Simulation summary

CaMg3Au2 (Pmc21) by r2SCAN -> calculated E_gap 0.00 eV
BaCo4Sn6 (I-42m) by r2SCAN -> calculated E_gap 0.00 eV
CuMgSbSe3 (P21/m) by HSE06 -> calculated E_gap 0.00 eV
Y6Fe9Al5 (I4/mcm) by r2SCAN -> calculated E_gap 0.00 eV
KNi2Se3 (R-3m) by HSE06 -> calculated E_gap 1.02 eV
Bi3NbO7 (P-1) by GW (G0W0 from r2SCAN) -> calculated E_gap 3.65 eV
Pu2ICl3 (C2/m) by HSE06 -> calculated E_gap 0.78 eV
CsCuCrF6 (Imma) by HSE06 -> calculated E_gap 4.06 eV
Ag8GeTe6 (Pmn21) by HSE06 -> calculated E_gap 0.71 eV [experiment: Ag8GeTe6 (F-43m): optical gap 0.47 eV (295 K, absorption edge)]
CoInSn4 (C2/c) by r2SCAN -> calculated E_gap 0.00 eV
CaNiGe (I41md) by HSE06 -> calculated E_gap 0.00 eV
La2Zn7Ge (P-4m2) by r2SCAN -> calculated E_gap 0.00 eV
Ba2CoNi4Ge4 (C2/m) by r2SCAN -> calculated E_gap 0.00 eV
AgIn2Ga2 (Ibam) by r2SCAN -> calculated E_gap 0.00 eV
Sr2OsO5 (Pnma) by HSE06 -> calculated E_gap 1.16 eV
CaPb2UO6 (P21/c) by HSE06 -> calculated E_gap 3.29 eV
Mg5PdAg2 (Pbam) by r2SCAN -> calculated E_gap 0.00 eV
Ba2MgS3 (Pnma) by HSE06 -> calculated E_gap 3.18 eV
Ni9Sn2Ge (P4/mmm) by HSE06 -> calculated E_gap 0.00 eV
Ca2B5O9Br (Pnn2) by HSE06 -> calculated E_gap 6.98 eV
MgNiP (Pnma) by r2SCAN -> calculated E_gap 0.00 eV
Ni2RhGa (P4/mmm) by r2SCAN -> calculated E_gap 0.00 eV
Ag3IrI2F6 (C2/m) by r2SCAN -> calculated E_gap 0.00 eV
Sr2Cu2ZnO2Se2 (I4/mmm) by HSE06 -> calculated E_gap 1.94 eV [experiment: band gap 2.16 eV (powder, diffuse reflectance)]